A neutral scandium antisite on the strontium site (Sc_Sr) (site 2 of 2) in trigonal Sr3ScTa2O9 (P-3m1) (30 atoms per supercell) was studied in r2SCAN+SOC, where its DOS near E_F (about ±0.4 eV) equals 0.171 states/eV per atom.
A (010) slab of monoclinic Li3Tl2Br5 (C2/m) (d_slab = 6.3 Å) was studied in PBEsol, where its ionisation energy equals 6.01 eV.
tetragonal Li2O (P4_2/mnm) was studied in GW (G0W0@r2SCAN), where its calculated band-gap energy equals 5.73 eV. As measured, Li2O (Fm-3m) has an optical gap of 6.6 eV (optical absorption).
Within r2SCAN, a neutral ruthenium antisite on the iridium site (Ru_Ir) in tetragonal RuIrCo (I4mm) (27 atoms per supercell) (remark: doubtful) is found to have a total spin moment per cell of 17.78 μ_B and a maximum spin magnetic moment on a single atom of 1.851 μ_B.
The (001) surface of VNiGe (P21/m) (6.7 Å film) was studied in HSE06, where its DOS near E_F (about ±0.2 eV) equals 0.406 states/eV per atom.
A neutral mercury antisite on the selenium site (Hg_Se) (next to 1 Hg and 3 Zn) in monoclinic Hg3Zn3S4Se2 (Cm) (36-atom simulation cell, with respect to the elemental phases) was studied in PBEsol, where its E_f equals 2.95 eV.
A neutral C vacancy (3-fold site) in CaC4O4 (I41/amd) (36-atom cell) was studied in HSE06, where its largest atomic shift in the host crystal equals 0.889 Å.
A 2D sheet of monoclinic Hf2SnS5Se (Cm) (1 layer thick) was studied in mTASK, where its calculated band-gap energy equals 1.70 eV.
Sc3SbSe2 (C2/c) was studied in r2SCAN, where its cell length a equals 6.867 Å, its lattice parameter b equals 11.91 Å and its lattice parameter c equals 6.861 Å.
Within MVS, a (100) slab of tetragonal Cs2MgCl4 (I4/mmm) (d_slab = 10.1 Å) is found to have an electron affinity χ of 0.53 eV.
Within SevenNet-0 (machine-learned potential), cubic Mn4Rh8AlSi3 (Pm-3m) is found to have a bulk elastic modulus of 220 GPa.
Within PBEsol, the (10-11) surface of Ru4Ir (R-3m) (9.2 Å film) is found to have a vacuum work function of 4.71 eV.
Silicon-site boron (B_Si) in cubic Cs2SiF6 (Fm-3m) (1 of 4 replaced) was studied in r2SCAN, where its cell length a equals 8.835 Å, its average nearest-neighbor distance at the 6-coordinate dopant site equals 1.606 Å and its volumetric strain based on volume per atom equals -0.983 %.
Within r2SCAN, a (100) slab of tetragonal Ti4VBi2 (I4/mcm) (d_slab = 10.4 Å) is found to have a surface energy of 1.40 J m-2.
A neutral carbon monovacancy (V_C) (site 1 of 5) in monoclinic Si7C5 (Pm) (48-atom supercell, Si-rich conditions) was studied in PET-OMat-S (machine-learned potential), where its E_f equals 1.71 eV.
A (101) slab of tetragonal Nb5Cr4Fe (P4/mmm) (d_slab = 9.0 Å) was studied in SevenNet-l3i5 (machine-learned potential), where its surface energy equals 2.34 J m-2.
Within LDA, copper-site zinc (Zn_Cu) in stannite Cu2CdSiTe4 (1 of 8 replaced) (remark: doubtful) is found to have an energy of substitution of -0.02 eV.
Within r2SCAN, NaSr4Ta3O12 (Im-3m) is found to have a formation energy per atom of -3.14 eV/atom.
rhombohedral KSmS2 (R-3m) was studied in v2-sregTM, where its net magnetic moment μ equals 1.25 μB per atom.
Within LDA, the (010) surface of Ga4N3As (Cm) (5.0 Å film) (remark: doubtful: it includes the strain energy of another functional's geometry) is found to have a surface energy of 1.03 J m-2.
A neutral arsenic monovacancy (V_As) in monoclinic Pd2AsSe (P2_1/c) (32 atoms per supercell) was studied in optB88-vdW, where its DOS near E_F (about ±0.4 eV) equals 0.478 states/eV per atom.
Within optB86b-vdW, a (100) slab of orthorhombic RbKPtTe2 (Imm2) (d_slab = 10.0 Å) (remark: doubtful: it includes the strain energy of another functional's geometry) is found to have a surface energy of 0.78 J m-2.
Sulfur-site bromine (Br_S) in monoclinic Ag3SF2 (C2/m) (1 of 5 replaced) was studied in vdW-DF-C09 (remark: doubtful: it includes the strain energy of another functional's geometry), where its energy of substitution equals -0.77 eV.
Within r2SCAN, orthorhombic Nb2TiVO8 (Imm2) is found to have a DOS near E_F (about ±0.4 eV) of 0.337 states/eV per atom, a DOS spin polarization near E_F of 70.00 % and a maximum spin magnetic moment on a single atom of 1.869 μ_B.
Within r2SCAN+D3(BJ), a neutral germanium self-interstitial (Ge_i) in cubic Ca6GeO8 (Fm-3m) (30 atoms per supercell) is found to have a calculated largest spacing between adjacent energy levels near the Fermi level of 2.452 eV and a calculated occupied-unoccupied gap of 0.164 eV.
Within r2SCAN, a (110)-oriented slab of Pd8Te (roughly 12 Å in thickness, outermost Pd sites occupied by Cu) is found to have a vacuum work function of 4.35 eV.
Within LDA, selenium-site nitrogen (N_Se) in tetragonal Ti5Se4 (I4/m) (1 of 12 replaced) is found to have a DOS near E_F (about ±0.4 eV) of 0.724 states/eV per atom.
Within HSE06, tetragonal Y3Pd2 (P4/mbm) (remark: doubtful: it includes the strain energy of another functional's geometry) is found to have a formation energy per atom of -0.84 eV/atom.
Within PBEsol, a neutral scandium antisite on the gallium site (Sc_Ga) in trigonal Sc3Rh2PdGa3 (P31m) (27 atoms per supercell) is found to have a DOS near E_F (about ±0.4 eV) of 0.647 states/eV per atom.
A neutral Ti-on-Si antisite in TiPtSi (Pnma) (24-atom cell, from the pure elements) was studied in HSE06 (remark: doubtful: it includes the strain energy of another functional's geometry), where its E_f equals 2.73 eV.
Within HISS, a (10-10) slab of hexagonal HfMo2N3 (P6_322) (d_slab = 13.0 Å) (remark: doubtful: the differences between the cells may be largely numerical noise or rounding) is found to have a vacuum work function of 3.14 eV.
Within r2SCAN, a (110) slab of tetragonal RuPt2Ni2Al5 (P4mm) (d_slab = 8.5 Å) is found to have a DOS near E_F (about ±0.2 eV) of 0.428 states/eV per atom.